Simulation summary

We ran DFT-PBE on SrAlGeH (space group P3m1) and found that its volume is 20 Å³ per atom.
We ran r2SCAN+U on manganese selenite (MnSeO3) (space group Pnma) and found that its net moment is 0.0 μB per atom.
When Na2MgSi5O12 (space group C2) is calculated with DFT (r2SCAN), the volume is 10 Å³ per atom. Experimentally, Na2MgSi5O12 (P2/c) has a volume of 10.20 Å³/atom (diffraction).
When NaLiTe (space group F-43m) is calculated with r2SCAN+rVV10, the volume is 28 Å³ per atom. Experiment gives NaLiTe (Pnma) a volume of 25.07 Å³/atom (diffraction).